## Co7PdNi2 in P3m1, trigonal
r2SCAN results
volume: 11.2 Å³ per atom

## NaScAg2Cl6 in R3, at 3 GPa
optPBE-vdW results
volume: 22.6 Å³ per atom

## CdRhSi2 in P4/nmm, tetragonal
HSE06 results
volume: 15.9 Å³ per atom

## Mg2ZrHfN4 in P2/m, monoclinic
PET-OMat-S (machine-learned potential) results
volume: 11.5 Å³ per atom

## bismuth(III) selenide (Bi2Se3) in C2/m, monoclinic, under 3 GPa
rev-vdW-DF2 results
volume: 26.2 Å³ per atom
expt.: Bi2Se3 (R-3m) at ambient pressure: volume 28.38 Å³/atom (diffraction)

## CoSbTe in Pmn2_1, orthorhombic
MACE-MPA-0 (machine-learned potential) results
volume: 21.2 Å³ per atom

## AgS in C2/c, monoclinic
PBEsol results
volume: 19.1 Å³ per atom

## YRu4Sn6 in I-42m, tetragonal
PBEsol results
volume: 20.7 Å³ per atom

## In4Ga3P3As4 in R3m, rhombohedral, under 4.5 GPa
SevenNet-0 (machine-learned potential) results
volume: 24.0 Å³ per atom

## stannite Ag2ZnSiSe4 in I-42m
PBEsol results
volume: 23.5 Å³ per atom

## Pb3Hg2S4Te in Imm2, orthorhombic
PET-OMat-S (machine-learned potential) results
volume: 34.4 Å³ per atom

## BaNiPb2 in Cmcm, orthorhombic, +1% axial strain in the [100] direction
PBEsol results
volume: 27.5 Å³ per atom

## Ag2CuAl4 in R3m, -3% biaxial strain in the (0001) plane
MACE-MPA-0 (machine-learned potential) results
volume: 15.4 Å³ per atom

## PtCu5Al4 in P3m1, -2.4% biaxial strain in the (0001) plane
PBEsol results
volume: 13.1 Å³ per atom

## Cu3As2O8 in P-1
HSE06 results
remark: not the ground state
volume: 12.3 Å³ per atom
expt.: Cu3As2O8 (P21/c): volume 11.37 Å³/atom (diffraction)

## HfSnO4 in P-4m2, tetragonal, under 12 GPa
PBEsol results
volume: 10.6 Å³ per atom